{"formula": "Si2GeO6", "sg": "No. 21", "case": "-2.4% biaxial strain in the (001) plane", "xc": "rigid-ion Morse (force field)", "volume per atom [Å³ per atom]": 14.6}
{"formula": "TiCoCuAl", "sg": "P4mm", "xc": "PBEsol", "heat of formation [eV atom⁻¹]": -0.37}
{"formula": "rock-salt RbF", "experimental value": "volume = 22.43 Å³/atom (diffraction)", "xc": "LDA", "volume per atom [Å³ per atom]": 20.4}
{"formula": "hexagonal close-packed Re", "case": "-0.8% uniaxial strain along [1-100]", "xc": "PBE", "remark": "doubtful", "lowest optical phonon frequency at Γ (imaginary shown as negative) [cm⁻¹]": 86.20}
{"formula": "WMoTe4", "sg": "P21/m", "case": "+1.5% shear strain between [100] and [010]", "xc": "optB88-vdW", "density of states N(E) averaged over approximately EF ± 0.4 eV [states/eV per atom]": 0.328}
{"formula": "L12 AuCu3", "sg": "Pm-3m", "case": "+3% uniaxial strain along [001]", "xc": "PBEsol", "lowest optical phonon frequency at Γ (imaginary shown as negative) [cm⁻¹]": 114.2}
{"formula": "ZrMo2ReS8", "sg": "P3m1", "case": "-2.4% biaxial strain in the (0001) plane", "xc": "PBE+D3(BJ)", "volume per atom [Å³ per atom]": 17.5}
{"formula": "HfNI", "case": "freestanding sheet, +2% biaxial strain in its plane", "xc": "HSEsol", "valence band maximum below the vacuum level [eV]": 5.89}
{"formula": "cubic K2SnBr6", "sg": "No. 225", "case": "+1.6% biaxial strain in the (001) plane", "xc": "r2SCAN", "electron band mass [m_0]": 0.35}
{"formula": "Ta2MoCo9", "sg": "No. 166", "case": "-1.6% uniaxial strain along [0001]", "xc": "PBEsol", "density of states N(E) averaged over approximately EF ± 0.4 eV [states/eV per atom]": 0.965, "elastic strain energy [meV per atom]": 4.266, "σ (uniaxial, tension positive) [GPa]": -7.395}
{"formula": "MgPbO2", "sg": "Amm2", "xc": "SCAN", "harmonic average of the effective mass of holes over crystal directions [m_0]": 0.733}
{"formula": "YBiV2O8", "sg": "I-4", "xc": "r2SCAN", "electron band mass [m_0]": 2.32}
{"formula": "β-Mo2N", "case": "-3% biaxial strain in the (001) plane", "xc": "PET-OMAD-S (machine-learned potential)", "elastic strain energy [meV per atom]": 40.74, "average in-plane stress (σxx + σyy)/2 (tensile > 0) [GPa]": -19.66}
{"formula": "Fe2Co3Ni2", "sg": "No. 107", "case": "+3.6% uniaxial strain along [110]", "xc": "MEAM (force field)", "elastic strain energy [meV per atom]": 6.090, "σ (uniaxial, tension positive) [GPa]": 4.958}
{"formula": "SrBiSbO6", "sg": "No. 149", "xc": "PBE+D3", "electron band mass [m_0]": 0.41}
{"formula": "cubic BaTiO3", "case": "-1.2% biaxial strain in the (001) plane", "experimental value": "unstrained BaTiO3 (Pm-3m): band gap = 3.41 eV (thermal gap from high-temperature equilibrium conductivity (above 600 C), conductivity minimum vs PO2)", "xc": "GW (G0W0@PBE)", "theoretical energy gap [eV]": 3.03}
{"formula": "In5GaSbAs5", "sg": "No. 156", "xc": "optB88-vdW", "volume per atom [Å³ per atom]": 30.0}
{"formula": "Ge2SeTe", "sg": "No. 123", "case": "at 1.5 GPa", "xc": "LDA", "isotropic shear modulus μ (Hill approximation) [GPa]": 49.55, "Young's modulus (Voigt–Reuss–Hill average) [GPa]": 119.7, "elastic stiffness constant C11 [GPa]": 132.1, "elastic stiffness constant C12 [GPa]": 69.06, "elastic stiffness constant C13 [GPa]": 3.56, "elastic stiffness constant C33 [GPa]": 198.9}
{"formula": "Ca2FeNbO6", "sg": "No. 38", "xc": "PBE", "heat of formation [eV atom⁻¹]": -2.48}
{"formula": "NaZnAs", "sg": "No. 129", "case": "+1.5% biaxial strain in the (001) plane", "xc": "HSE06@PBE", "theoretical energy gap [eV]": 1.17}
{"formula": "GeSi7", "sg": "No. 38", "case": "on the lattice of SnSi7", "xc": "PET-OMat-S (machine-learned potential)", "remark": "without LO-TO splitting", "highest-frequency Γ mode without LO–TO splitting [cm⁻¹]": 468}
{"formula": "palmierite-type Sr3V2O8", "xc": "PET-MAD-S 1.6 (machine-learned potential)", "isotropic shear modulus μ (Hill approximation) [GPa]": 39.12, "Young's modulus (Voigt–Reuss–Hill average) [GPa]": 102.5, "elastic stiffness constant C11 [GPa]": 125.0, "elastic stiffness constant C12 [GPa]": 54.12, "elastic stiffness constant C13 [GPa]": 66.46, "elastic stiffness constant C33 [GPa]": 215.0}
{"formula": "NbSi5C3Ge3", "sg": "P3m1", "case": "+2.4% biaxial strain in the (0001) plane", "xc": "GFN1-xTB (tight binding)", "volume per atom [Å³ per atom]": 17.0}
{"formula": "Ga4I7", "sg": "No. 166", "xc": "LDA", "remark": "doubtful: it includes the strain energy of another functional's geometry", "heat of formation [eV atom⁻¹]": -0.61}